DFT results

Q: What does revPBE give for 3R-calcium disilicide?
A: The volume is 22.9 Å³ per atom.
When CaSi2 (P-3m1) is measured, the volume is 22.25 Å³/atom (diffraction).

Q: What does PET-OMAD-S+D3(BJ) (machine-learned potential) give for HfZr₃Si₄Se₄ [I4mm]?
A: The transverse speed of sound in a polycrystal is 3.439 km/s and the elastic Debye temperature is 439.2 K.

Task: estimate the DFT-PBE result for a neutral yttrium vacancy defect (Vac_Y) in M'-type yttrium orthotantalate (24-atom supercell, elemental reference states).
Answer: formation energy 14.30 eV

Q: What does DFT-PBE give for a TiTaRe₂(110) slab [Fm3̄m] (t_film = 8.9 Å)?
A: The computed band gap is 0.00 eV.